| Formula | Symmetry | System | Functional | Result | measured |
|---|---|---|---|---|---|
| (001) β-Cu₄Ti surface | - | 19.2 Å slab | vdW-DF-cx | average DOS within approximately ±0.2 eV of the Fermi level 0.508 states/eV per atom | - |
| (11-20) NiCo₅Rh₂ surface | R3m | 6.4 Å slab | DFT (r2SCAN) | average DOS within approximately ±0.2 eV of the Fermi level 0.920 states/eV per atom; degree of spin polarisation around EF -54.80 %; maximum local spin moment 2.154 μ_B | - |
| HfNbIn | I4mm | (110) surface, 12.5 Å film | DFT (PBEsol) | average DOS within approximately ±0.2 eV of the Fermi level 1.385 states/eV per atom | - |
| (110) Cu₃CoSc₄ surface | P4/mmm | 11.2 Å slab | HISS | average DOS within approximately ±0.2 eV of the Fermi level 0.451 states/eV per atom; degree of spin polarisation around EF 16.55 %; maximum local spin moment 1.693 μ_B | - |
| (100) RhMoZr₆ surface | I4/mmm | 7.0 Å slab | DFT (PBEsol) | average DOS within approximately ±0.2 eV of the Fermi level 0.949 states/eV per atom | - |
| (10-11) Ni₆MgGe₆ surface | P6/mmm | 7.6 Å slab | DFT (r2SCAN) | average DOS within approximately ±0.2 eV of the Fermi level 0.463 states/eV per atom | - |
| (001) FeY₂C₂ surface | C2/m | 11.3 Å slab | HSE12s | average DOS within approximately ±0.2 eV of the Fermi level 0.215 states/eV per atom; degree of spin polarisation around EF -10.67 %; maximum local spin moment 2.546 μ_B | - |
| Co₃Mn | I4/mmm | - | HSEsol | average DOS within approximately ±0.2 eV of the Fermi level 0.257 states/eV per atom; degree of spin polarisation around EF -20.47 %; maximum local spin moment 3.718 μ_B | Co0.75Mn0.25 (alloy, Fm-3m): ordered moment = 0.6 μB (for Co, average moment) |